DFT results

- Mg2Hg2S3Se (R3m): PBEsol theoretical band gap Eg 0.22 eV
- SrCaO2 (I41/amd): optB88-vdW V/N 15.7 Å³ per atom
- monoclinic In2Ga2Se3Te (Cm, monoclinic): LDA formation energy per atom -0.46 eV/atom
- tetragonal Al3P2As (I-4m2, tetragonal), at 3 GPa: PBEsol V/N 20.5 Å³ per atom
- orthorhombic Sc3InN4 (Cmmm, orthorhombic), +4.5% biaxial strain in the (001) plane: DSH theoretical band gap Eg 1.77 eV
- trigonal MgAgCl3 (P-31m, trigonal): LDA formation energy per atom -1.62 eV/atom
- tetragonal Sc2O (P4/nmm, tetragonal): MACE-MPA-0 (machine-learned potential) V/N 15.6 Å³ per atom
- LuTaO4 (Cmcm): r²SCAN V/N 15.6 Å³ per atom; vs experiment: LuTaO4 (P2/c): volume = 11.92 Å³/atom (diffraction)
- rhombohedral MgCdZnTe3 (R3m, rhombohedral): AM05 V/N 32.2 Å³ per atom
- monoclinic SnGeSi6 (Cm, monoclinic): PBEsol V/N 21.9 Å³ per atom
- monoclinic YLu3O8 (Cm, monoclinic): HSE06 theoretical band gap Eg 5.83 eV
- cubic BaSrAgBi (F-43m, cubic), +1.5% biaxial strain in the (111) plane: HSE06 lowest zone-centre optic mode frequency (negative when imaginary) 49.41 1/cm
- tetragonal K2GeF2Cl4 (I4/mmm, tetragonal): r²SCAN V/N 23.2 Å³ per atom
- rhombohedral Cd2Fe3Si (R-3m, rhombohedral), +0.8% biaxial strain in the (0001) plane: SevenNet-0 (machine-learned potential) (remark: without LO-TO splitting) top zone-centre optical mode 385 1/cm
- GaAlNP (P3m1), -0.75% uniaxial strain along [11-20]: r²SCAN energy relative to the unstrained structure 0.386 meV/atom, longitudinal stress in uniaxial tension (+) or compression (−) -1.228 GPa
- trigonal GeS2 (P3121, trigonal), -1.5% biaxial strain in the (0001) plane: optB88-vdW lowest zone-centre optic mode frequency (negative when imaginary) 65.83 1/cm
- monoclinic Ag2CdSnSSe3 (Cm, monoclinic): HSE06 mh* (harmonic average over directions) 0.269 m₀
- Ba4LiZn3Ge4 (I-42m): BEEF-vdW V/N 27.6 Å³ per atom
- KAgC2 (P4/mmm), -0.75% biaxial strain in the (110) plane: HISS V/N 24.1 Å³ per atom
- Li2CuP (F-43m): PBEsol (remark: doubtful: two programs disagree under PBEsol) theoretical direct gap Eg,dir 1.481 eV
- cubic K3TlF4 (Pm-3m, cubic): LDA mh* (harmonic average over directions) 0.507 m₀
- hexagonal KBC (P63/mmc, hexagonal): RPA@r2SCAN formation energy per atom 0.14 eV/atom
- orthorhombic Ru2CuPtO8 (Immm, orthorhombic), -1.5% biaxial strain in the (100) plane: PBEsol lowest zone-centre optic mode frequency (negative when imaginary) 36.57 1/cm
- rhombohedral Tl2Ga2Se3Te (R3m, rhombohedral): SevenNet-l3i5+D3(BJ) (machine-learned potential) (remark: without LO-TO splitting) top zone-centre optical mode 260 1/cm
- rhombohedral Sc2InC (R3m, rhombohedral): PET-OMAD-S (machine-learned potential) (remark: without LO-TO splitting) top zone-centre optical mode 508 1/cm
- half-Heusler NbFeBi (F-43m, cubic): PBEsol formation energy per atom -0.02 eV/atom
- cubic Li2CuSb (F-43m, cubic): PBEsol Voigt–Reuss–Hill shear modulus 38.66 GPa, Young's modulus (Voigt–Reuss–Hill average) 95.12 GPa, C11 82.23 GPa, C12 47.05 GPa, C44 65.00 GPa
- D022 VNi3, -1.5% biaxial strain in the (001) plane: r²SCAN (remark: without LO-TO splitting) top zone-centre optical mode 295 1/cm
- monoclinic ScAsO4 (P2/c, monoclinic): PBEsol lowest zone-centre optic mode frequency (negative when imaginary) 150.3 1/cm, average high-frequency dielectric constant 4.813, zero-frequency electronic refractive index (directional average) 2.194
- cubic NbO (Pm-3m, cubic), -1% uniaxial strain along [111]: PBEsol phonon-limited basal-plane resistivity at 300 K 14.55 μΩ·cm, phonon resistivity ρph parallel to c at T = 300 K 14.39 μΩ·cm, λ 0.465, electronic mean free path ℓ at 300 K 9.204 nm; vs experiment: unstrained NbO (NaCl type, Pm-3m): resistivity = 13 μΩ cm (300 K); unstrained NbO (Pm-3m): resistivity = 21 μΩ cm (295 K)
- tetragonal HfRu2Ge (P4/mmm, tetragonal): r²SCAN mass density 12.54 g/cc, ⟨dNN⟩ 2.693 Å, cell parameter a 4.319 Å, unit-cell edge length c 3.217 Å, mean distance between the hafnium site and the 8 closest atoms 2.693 Å
- trigonal KNaSbH (P3m1, trigonal): HSE06 theoretical band gap Eg 1.45 eV